DFT results

GW (G0W0 from r2SCAN) predicts that Be2Zn3S4Se in I-4m2 (sheared by +2.4% between the [100] and [001] axes) has a theoretical VBM–CBM gap of 4.18 eV.
MN12-SX gives ZnWN2 in P6_3/mmc a theoretical VBM–CBM gap of 0.96 eV.
HSE06 hybrid DFT gives indium nitride (sheared by +3% between the [1-100] and [0001] axes) a theoretical VBM–CBM gap of 0.68 eV. In experiments on unstrained InN (P63mc), the band gap is 0.7 eV (photoluminescence).
HSE06+D3 predicts that H3SBr in R3m (-1.5% uniaxial deformation along [1-100]) has a theoretical VBM–CBM gap of 5.70 eV.
HSE06 hybrid DFT gives YAgS2 in C2 (at the lattice parameters of ScAgS2) a theoretical VBM–CBM gap of 1.75 eV.
MS-B86bl gives SrVO2 in R-3m (at the lattice parameters of CaVO2) a theoretical VBM–CBM gap of 0.00 eV.
HISS+SOC gives BeCu2SnTe4 in I-4 a theoretical VBM–CBM gap of 1.01 eV.
DFT-LDA gives D019 Fe3Ga a theoretical VBM–CBM gap of 0.00 eV.
optPBE-vdW gives Al5P2AsBi2 in C2 a theoretical VBM–CBM gap of 1.07 eV.
HSE06+D3 predicts that ZnSiS3 in R-3 has a theoretical VBM–CBM gap of 2.75 eV.
DFT (PBEsol) predicts that CsRbLiInH6 in P3m1 ((0001) biaxial strain, ε = +0.8%) has a theoretical VBM–CBM gap of 1.45 eV.
r2SCAN+D3(BJ)-ATM+SOC predicts that Pt4S5Se3 in Pm has a theoretical VBM–CBM gap of 0.65 eV.